r²SCAN, of the electrons alone, at long wavelengths run on orthorhombic TlSCN [Pbcm] finished: birefringence = 0.245, refractive index = 2.161
r2SCAN meta-GGA run on rhombohedral Li4H [R-3m] finished: volume = 15.2 Å³ per atom
HSE06+D3 run on rhombohedral CsICl2 [R-3m] finished: energy of formation = -1.33 eV per atom [expt.: formation enthalpy -511 kJ/mol (powder, reaction calorimetry with aqueous silver nitrate)]
DFT-LDA run on tetragonal Ta4AlC5 [I4/m] finished: reflectance at 58.4 nm by TDDFT = 30.7 %, reflectance at 30.4 nm by TDDFT = 2.96 %, depth of absorption at 58.4 nm by TDDFT = 7.4 nm, depth of absorption at 30.4 nm by TDDFT = 7.0 nm
r²SCAN+rVV10 run on tetragonal CaZrAs [I4/mmm] finished: net moment = 0.00 μB per atom
HSE06 with spin-orbit coupling run on trigonal In3SeCl7 [P3m1] finished: excess of the least direct gap over the band gap with spin-orbit coupling in HSE06 = 0.02 eV, valley splitting of the valence edge in HSE06 = 39 meV
HSE06 hybrid DFT run on tetragonal GaSbO4 [P-421m] finished: theoretical band gap = 3.12 eV
r2SCAN meta-GGA run on rhombohedral Cs2Pb2Si3O9 [R3] finished: net moment = 0.00 μB per atom
phonons alone in PBEsol, at 300 K run on rhombohedral V2ZnC [R-3m] finished: mean free path of electrons at 300 K = 5.1 nm
HSE06 hybrid DFT run on Ac2CCl2 [R-3m] finished: theoretical least direct gap = 1.05 eV, theoretical band gap with spin-orbit coupling = 0.93 eV
r2SCAN meta-GGA run on hexagonal ordered Hf0.5Ti1.5Sn [P-6m2] finished: energy of formation = -0.38 eV per atom
r2SCAN meta-GGA run on hexagonal TiCoSi [P-62m] finished: energy of formation = -0.74 eV per atom
r2SCAN meta-GGA run on LiBa(CO3)F [P-6] finished: density = 4.07 g/cm³, energy above competing phases = 44 meV/atom, cohesive energy = 5.56 eV/atom
r2SCAN meta-GGA run on monoclinic Tl2ZnBr4 [P21] finished: theoretical least direct gap = 3.95 eV
r2SCAN meta-GGA run on Sr5Ta4O15 [P-3c1] finished: energy of formation = -3.33 eV per atom
r2SCAN meta-GGA run on Cu2Al3TaS8 [R-3m] finished: density = 4.31 g/cm³, energy above competing phases = 26 meV/atom, cohesive energy = 4.61 eV/atom
r2SCAN meta-GGA run on HfCu2Si2 [I4/mmm] finished: lowest plasma frequency of any direction = 2.61 eV, highest plasma frequency of any direction = 3.44 eV, root-mean-square Fermi velocity = 5.17 10⁵ m/s, resistivity times mean free path = 28.0 10⁻¹⁶ Ω m², resistivity times mean free path, along the best axis = 24.5 10⁻¹⁶ Ω m², resistivity times mean free path, along the worst axis = 39.2 10⁻¹⁶ Ω m²
the Bethe-Salpeter equation (on r²SCAN's bands, from G0W0's gap) run on cubic BaZrO3 [Pm-3m], gap: G0W0 finished: theoretical photon energy of the first bright exciton (counted from G0W0's gap) = 5.16 eV
r2SCAN meta-GGA run on trigonal RbNb3S6 [P-3m1], wavelength: 555, thickness: 200 finished: least plasma energy over polarisations = 0.02 eV, ratio of the second-greatest to the greatest of the three principal plasma energies = 1, reflectance at 555 nm = 21 %, plasmonic quality −ε1/ε2 at 555 nm = 0.00, lightness L* = 54, redness a* = -2
HSE06 hybrid DFT run on rhombohedral BaCN2 [R-3m] (remark: without LO-TO splitting) finished: top optical phonon = 2026 cm⁻¹ [expt.: BaCN2 (tetragonal, I4/mcm): highest zone-centre phonon 1960 cm⁻¹ (powder, FT-IR)]
r2SCAN meta-GGA run on cubic TlPd3O4 [Fm-3m] finished: electronic permittivity = 10.69, lowest optical vibration = 23 cm⁻¹, highest vibration at Γ, with the longitudinal shift = 626 cm⁻¹
HSE06 hybrid DFT run on Li3Sn2Cl7 [P1] finished: theoretical least direct gap = 4.31 eV
PBEsol, with HSE06's band energies run on Cs2HgO2 [I4/mmm], carriers: electrons finished: acoustic phonons' share of the electrons' resistance, to the nearest 5% = 0.0 %, electrons' density-of-states mass on HSE06's bands = 2.79 mₑ
r²SCAN, with a core hole run on hexagonal Li2NiP [P63/mmc], element: Ni finished: mean Ni 2p3/2 binding energy with a core hole = 852.05 eV, range of the Ni 2p3/2 binding energies over the sites = 0.00 eV
HSE06 hybrid DFT run on monoclinic RbKMoO4 [C2/m] finished: theoretical band gap = 5.93 eV
a learned potential, which relaxed it where DFT didn't run on TaHgPbBi [P4/nmm] finished: volume, as a learned potential alone relaxes it = 25.91 Å³ per atom, formation energy, as a learned potential alone relaxes it = 0.081 eV per atom, energy above rivals, as a learned potential alone relaxes it = 81 meV per atom
r²SCAN+rVV10 run on Rb2BiInBr6 [P-1] finished: density-of-states mass of the electrons = 0.52 mₑ, electron mass in the lightest direction = 0.12 mₑ, electron mass in the heaviest direction = 1.55 mₑ, electrons' distance to the next band at their edge = 0.17 eV, density-of-states mass of the holes = 0.22 mₑ, hole mass in the lightest direction = 0.17 mₑ
r2SCAN meta-GGA run on SrPtN [P42/mmc] finished: energy of formation = -0.82 eV per atom
harmonic phonons (r²SCAN+U, with PBEsol+U's Born charges) run on rock-salt MnO finished: lowest optical phonon at Γ (negative if imaginary) by r2SCAN+U = 240 cm⁻¹, highest phonon at Γ without the LO shift by r2SCAN+U = 286 cm⁻¹, lowest phonon among the waves that double the cell (negative if imaginary) by r2SCAN+U = 135 cm⁻¹, most imaginary phonon (negative, or 0 if there is none) by r2SCAN+U = 0 cm⁻¹, top of the phonon spectrum by r2SCAN+U = 532 cm⁻¹, mean phonon frequency by r2SCAN+U = 267 cm⁻¹ [expt.: highest zone-centre phonon 292 cm⁻¹ (antiferromagnetic, rhombohedrally distorted rocksalt, single crystal, 5 K, far-infrared reflectivity)]
r2SCAN meta-GGA run on trigonal Sc2CBr2 [P-3m1] finished: mean electron mass = 0.59 electron masses
r²SCAN, for the best-conducting or the mean polarisation run on tetragonal CaGaN [P4/nmm] (remark: above a zero of ε1 at 2.27 eV that is too damped to count) finished: energy of the lowest plasmon for the best-conducting or the mean polarisation = 12.58 eV
r²SCAN+U, harmonic run on cubic Ac2CoGaO6 [Fm-3m], element: Ac finished: lowest optical phonon at Γ (negative if imaginary) by r2SCAN+U = 12 cm⁻¹, highest phonon at Γ without the LO shift by r2SCAN+U = 738 cm⁻¹, lowest phonon among the waves that double the cell (negative if imaginary) by r2SCAN+U = 75 cm⁻¹, most imaginary phonon (negative, or 0 if there is none) by r2SCAN+U = 0 cm⁻¹, top of the phonon spectrum by r2SCAN+U = 738 cm⁻¹, mean phonon frequency by r2SCAN+U = 313 cm⁻¹